DFT results

According to r2SCAN+D3(BJ), a sheet of TiTe2 has a vacuum work function of 4.95 eV.
At the LDA level, HfSnNbS₆ (space group #156) (remark: doubtful: it includes the strain energy of another functional's geometry) shows a formation energy per atom of -1.10 eV/atom.
At the PBEsol level, Pd₃Ni₃GeSi₂ (space group #174) ((0001)-plane biaxial strain: +1.6%) shows a mean atomic volume of 12.7 Å^3/atom.
At the PBE+U level, Ba2Cr2MnO8 (space group C2/m) shows a formation energy per atom of -2.42 eV/atom.
According to PBE0@PBE, SnGeO₄ (space group #113) has a calculated band-gap energy of 3.61 eV.
According to r2SCAN+D3(BJ), Sn₅S₇Se₃ (space group #156) (P3m1 atomic arrangement with 20% mixed pairs) has a formation energy per atom of -0.54 eV/atom.
According to PBEsol, Sr₅Cr₅Si₆ (space group #8) has a formation energy per atom of 0.03 eV/atom.
According to PBE, Sn2Ge3SiN8 (space group C2) (+3.6% biaxial strain in the (001) plane, other dimensions held) has an E(ε) − E(0) of 36.55 meV per atom and a mean in-plane stress (negative in compression) of 12.40 GPa.
At the MACE-MPA-0 (machine-learned potential) level, InAlGa2As2P2 (space group Pm) shows a formation energy per atom of -0.37 eV/atom.
According to HSE06@PBE, SnGe₃Si₁₂ (space group #8) (remark: doubtful: the step to a band edge, which was taken from another method's bands, may not hold here) has a calculated minimum direct energy gap of 0.962 eV.
According to PBE, PtZn2 (space group Fm-3m) has a minimum optical phonon frequency ω_min at the Γ point (imaginary modes negative) of 157.8 cm⁻¹.
At the SCAN level, ScGaSb₂ (space group #156) shows a calculated minimum direct energy gap of 0.674 eV.
According to PBE, Pb₃STe₂ (space group #164) has a lattice parameter a of 4.507 Å, a c-axis lattice parameter of 11.06 Å, a theoretical density of 7.759 g/cm³ and a mean nearest-neighbour distance of 3.156 Å.
According to LDA, SnTiS₂Se₂ (space group #156) ((0001)-plane biaxial strain: +1%) has a mean atomic volume of 21.1 Å^3/atom.
According to PBEsol, SrZrC₄ (space group #12) has an average of the 10 shortest interatomic distances from the Sr site of 2.789 Å.
According to PET-MAD-S 1.6 (machine-learned potential), rock-salt TaC (space group Fm-3m) (+3% uniaxial strain along [001]) has a mean atomic volume of 11.4 Å^3/atom. In experiments on unstrained TaC (Fm-3m), the volume is 11.04 Å³/atom (diffraction).
At the LDA level, Mn₂FeCoNi₁₂ (space group #47) (remark: doubtful: it includes the strain energy of another functional's geometry) shows a formation energy per atom of -0.01 eV/atom.
At the CHGNet 0.3.0 (machine-learned potential) level, an ultrathin sheet of CrPCl (uniaxial strain ε_yy = +2%, y in-plane and ⊥ shortest lattice vector) shows an E(ε) − E(0) of 0.759 meV per atom and a uniaxial stress as force per unit width (positive for tension) of 0.226 N/m.
At the GW (G₀W₀@LDA) level, HfSnO₄ (space group #65) shows a calculated minimum direct energy gap of 4.251 eV.
According to r²SCAN, Ba₂SrTi₃O₉ (space group #65) (8 GPa) has a mean atomic volume of 12.0 Å^3/atom.
At the PBE level, GeSi₂O₆ (space group #21) ((001)-plane biaxial strain: +1.2%) shows an E(ε) − E(0) of 1.543 meV per atom and a mean in-plane stress (negative in compression) of 1.384 GPa.
At the r²SCAN level, HfZrSiGe (space group Pm) (+1% biaxial strain in the (001) plane) shows a mean atomic volume of 18.0 Å^3/atom.
At the HSE06@PBE level, HfSSe (space group #10) shows a calculated minimum direct energy gap of 1.462 eV.
According to PBEsol, ScFeBC (space group P4mm) has a density of electronic states g(E) within roughly 0.2 eV on either side of the Fermi level of 0.600 states/eV per atom, a degree of spin polarisation around E_F of -49.77 % and a largest local spin magnetic moment μ_spin of 1.390 μ_B.